DFT results

According to DFT (PBEsol), InAl2P2As (space group P3m1, No. 156) has a volume of 23 Å³ per atom. At the GFN1-xTB (tight binding) level, ordered In0.5Ga0.5N (space group P3m1, No. 156) (-1.2% (0001) biaxial strain) shows a volume of 15 Å³ per atom. According to DFT (r2SCAN), Nb2Mo3 (space group R-3m, No. 166) has a volume of 17 Å³ per atom. According to DFT-LDA, Li2AuSn (space group F-43m, No. 216) (under an applied pressure of 16 GPa) has a volume of 14 Å³ per atom. Experimentally, Li2AuSn (F-43m) at ambient pressure has a volume of 16.68 Å³/atom (diffraction). According to DFT (PBE), Ga2AlN3 (space group I-4m2) has a volume of 12 Å³ per atom. According to DFT (PBEsol), CuRhAl2 (space group P4/mmm, No. 123) has a volume of 13 Å³ per atom. According to DFT (PBEsol), 6H-silicon carbide (space group P63mc, No. 186) (+1.5% axial strain in the [0001] direction) has a volume of 10 Å³ per atom. In the lab, unstrained SiC (6-layer polytype, P63mc) shows a volume of 10.36 Å³/atom (diffraction). At the PET-OMAD-S (machine-learned potential) level, titanium monosilicide (space group Fm-3m, No. 225) shows a volume of 16 Å³ per atom.